Mn₃FeNi₁₂ (P4/mmm) (+4.5% biaxial strain in the (001) plane) was studied in DFT (LDA), where its calculated VBM–CBM gap equals 0.0 eV.
Within DFT (PBEsol), SnGe5N8 (R-3m) (+1% uniaxial strain along [1-100]) is found to have an electron band mass of 0.14 m_0.
Within PBE+D3(BJ), Mo3ReS8 (P-6m2) (+2.4% biaxial strain in the (0001) plane) is found to have an atomic volume of 18 Å3/atom.
Within hybrid DFT (HSE06), MnBiTe₃ (C2/m) is found to have a magnetic moment of 0.0 μ_B/atom.
Within DFT (LDA), Ge₂Al₂Te₅ (P-3m1) (-1.2% biaxial strain in the (0001) plane) (remark: doubtful) is found to have an average DOS within approximately ±0.2 eV of the Fermi level of 0.159 states/eV per atom.
Within DFT (PBE), Pd₃Bi₂Se₂ (C2/m) (+1% biaxial strain in the (010) plane) is found to have an atomic volume of 23 Å3/atom.
weberite-type Y₃TaO₇ (C222₁) was studied in optB88-vdW, where its electron band mass equals 1.15 m_0.
B1 LaN was studied in PET-MAD-S 1.6 (machine-learned potential), where its atomic volume equals 18 Å3/atom. As measured, it has a volume of 18.30 Å³/atom (diffraction).
Within rigid-ion Morse (force field), SrAl2TiO6 (P4/mmm) is found to have an elastic stiffness coefficient c11 of 207.2 GPa, an elastic stiffness coefficient c12 of 224.2 GPa, an elastic stiffness coefficient c13 of 131.5 GPa, an elastic stiffness coefficient c33 of 314.4 GPa and an elastic stiffness coefficient c44 of 36.85 GPa.
ordered Ga₀.₂₅Al₀.₇₅N (Cm) (-2.25% biaxial strain in the (001) plane, other dimensions held) was studied in DFT (PBEsol), where its calculated Eg^dir equals 3.781 eV. As measured, Ga0.25Al0.75N (alloy, wurtzite, P63mc) has a band gap of 5.25 eV (film, 300 K, deep-UV photoluminescence).
Ni₆TlAlN₂ (P4/mmm) was studied in DFT (PBE), where its average DOS within approximately ±0.2 eV of the Fermi level equals 0.639 states/eV per atom.
2H-Si (+0.5% biaxial strain in the (10-10) plane) was studied in HSE06@PBE, where its calculated VBM–CBM gap equals 0.9 eV. Measurements on unstrained Si (4-layer polytype, P63/mmc) find a band gap of 1.2 eV (optical transmission).
C (R-3m) (+1.6% biaxial strain in the (0001) plane) was studied in GFN1-xTB (tight binding), where its strain energy equals 19.55 meV/atom and its mean biaxial stress (tension positive) equals 21.66 GPa.
Within PBE0, K3P (P63/mmc) (+5.4% shear strain between [1-100] and [0001]) is found to have a calculated Eg^dir of 1.596 eV.
Within PW91, ordered InSe₀.₅S₀.₅ (P-3m1) is found to have a calculated Eg^dir of 0.525 eV.
ScAlN2 (P-3m1) was studied in WC (remark: doubtful: it includes the strain energy of another functional's geometry), where its E_form equals -1.6 eV/atom.
cubic SrSnO3 (Pm-3m) was studied in rigid-ion Morse (force field), where its longitudinal wave speed cL in a polycrystal equals 6.671 km/s, its shear sound speed (polycrystalline) equals 3.850 km/s and its elastic Debye temperature θD equals 534.9 K.
GeWO5 (Amm2) was studied in PET-OMat-S (machine-learned potential), where its bulk modulus B equals 166 GPa.
Ru2Ge3 (P-4c2) (+1.5% biaxial strain in the (001) plane) was studied in DFT (r2SCAN), where its calculated VBM–CBM gap equals 0.3 eV. In the lab, unstrained Ru2Ge3 (tetragonal (high-temperature), P-4c2) shows a band gap of 0.34 eV (high-temperature phase, from resistivity, resistivity vs temperature).
Within rigid-ion Morse (force field), tetragonal rutile SnO₂ (-1% biaxial strain in the (001) plane) is found to have an atomic volume of 12 Å3/atom. Experimentally, unstrained SnO2 (P42/mnm) has a volume of 11.97 Å³/atom (diffraction).
Within DFT (PBE), Pb₃SnTi₂O₉ (Pmm2) (+3.6% biaxial strain in the (010) plane) is found to have an atomic volume of 15 Å3/atom.
ordered Ge₀.₂₅Si₀.₇₅O₂ (P-4) was studied in DFT (PBEsol), where its lattice constant a equals 4.970 Å, its lattice parameter c equals 7.433 Å, its density ρ equals 2.576 g/cm³, its mean nearest-neighbor separation equals 1.635 Å, its minimum first-shell distance around O equals 1.626 Å and its d_max from O to its first coordination shell equals 1.736 Å.
Within PET-OMat-S (machine-learned potential), AgIn (P4/mmm) (+0.5% biaxial strain in the (100) plane) (remark: without LO-TO splitting) is found to have a top zone-centre optical mode of 116 cm-1.
Within GFN1-xTB (tight binding), GaAl₂As₃ (P3m1) is found to have a bulk modulus B of 63 GPa.